DFT results

PBEsol gives AlScGaN3 (I4mm) a computed band gap of 0.73 eV. PBEsol gives ordered BaGe0.5Si0.5(010) surface (Amm2) (5.0 Å thin film) a computed band gap of 0.00 eV. PBEsol gives Re2AlB2(110) surface (Cmmm) (11.7 Å thin film) a computed band gap of 0.00 eV. HSE06 predicts that PbSnO2 (P4mm) has a computed band gap of 1.23 eV. As measured, bulk CsCl (Pm-3m) has a band gap of 8.4 eV (approximate, exciton absorption not clearly separated, optical absorption). PBEsol predicts that the (001) surface of rock-salt CsCl (Fm-3m) (10.4 Å film) has a computed band gap of 4.73 eV. rev-vdW-DF2 predicts that GaAlNAs(11-20) surface (P3m1) (3.6 Å thin film) has a computed band gap of 2.15 eV. r2SCAN gives ZrWC2(11-20) surface (P-6m2) (4.6 Å thin film) a computed band gap of 0.00 eV. SCAN predicts that CoCu (P-6m2) has a computed band gap of 0.00 eV. PBEsol predicts that the (11-20) surface of MgCdS2 (P3m1) (8.2 Å film) has a computed band gap of 2.62 eV. WC predicts that an isolated sheet of 1T-TaS2 (layer count 1) has a computed band gap of 0.00 eV. PBEsol predicts that the (100) surface of HfNiGeSi (Pmn21) (5.8 Å film) has a computed band gap of 0.00 eV. In the lab, Si (Fd-3m) shows a band gap of 1.12 eV (diamond structure). HSE06 predicts that diamond cubic Si has a computed band gap of 1.31 eV. As measured, bulk ZnS (4H, P63mc) has a band gap of 3.85 eV. r2SCAN gives 4H-ZnS(10-10) surface (16.7 Å thin film) a computed band gap of 2.28 eV. HSE06@PBE predicts that InBPSb(11-20) surface (P3m1) (3.9 Å thin film) has a computed band gap of 1.46 eV. As measured, bulk MoO3 (Pnma) has a band gap of 2.9 eV. vdW-DF-C09 predicts that a sheet of MoO3-II (P21/m) (2 layers) has a computed band gap of 1.82 eV. PBE gives FeB-type YNi(001) surface (8.1 Å thin film) a computed band gap of 0.00 eV. LDA predicts that ordered Hf0.5Zr0.5Si0.5Ge0.5O4 (P2) has a computed band gap of 3.19 eV. GW (G0W0@PBE) predicts that RbKS3 (Cmc2_1) has a computed band gap of 3.05 eV. r2SCAN gives an isolated sheet of PbICl a computed band gap of 3.12 eV. LDA predicts that an isolated sheet of TiPBr (P3m1) (thickness of 5 layers) (remark: doubtful: so small a gap may close between the k-points) has a computed band gap of 0.06 eV. PBEsol predicts that MgLa2TiO6(010) surface (P2_1/c) (8.4 Å thin film) has a computed band gap of 3.06 eV. In the lab, CuGaSe2 (I-42d) shows a band gap of 1.68 eV (chalcopyrite). HSE06 predicts that chalcopyrite CuGaSe2 (I-42d) has a computed band gap of 1.31 eV. In experiments on bulk InN (P63mc), the band gap is 0.7 eV (photoluminescence). rSCAN gives rocksalt InN(001) surface (11.8 Å thin film) a computed band gap of 0.00 eV. As measured, bulk YGe (Cmcm) has a band gap of 0 eV (metallic, no gap). r2SCAN predicts that CrB-type YGe(110) surface (Cmcm) (12.0 Å thin film) has a computed band gap of 0.00 eV. B3LYP gives ordered Sc0.5In0.5N (C2/m) a computed band gap of 3.00 eV. HSE06@PBE gives KNaTe(001) surface (Pnma) (4.6 Å thin film) a computed band gap of 2.48 eV. PBEsol predicts that Pb9Cd3SeS5Te6 (Cm) has a computed band gap of 0.49 eV. HSE06@PBE gives Ga2AlPAs2(11-20) surface (P3m1) (10.0 Å thin film) a computed band gap of 1.53 eV. LDA predicts that an isolated sheet of HfTaS2Se2 (P2/m) (thickness of 2 layers) has a computed band gap of 0.00 eV. HSE06 predicts that SrCa2MgPb2(100) surface (Pmn2_1) (10.2 Å thin film) (remark: doubtful: the step to a band edge, which was taken from another method's bands, may not hold here) has a computed band gap of 0.00 eV. When bulk BP (F-43m) is measured, the band gap is 2.1 eV. vdW-DF-cx gives an isolated sheet of BP (P6_3/mmc) (thickness of 3 layers) (remark: doubtful: the gap is so narrow that the bands may be crossed or inverted) a computed band gap of 0.09 eV. PBE0+D3(BJ) gives cubic perovskite YAlO3 a computed band gap of 5.10 eV.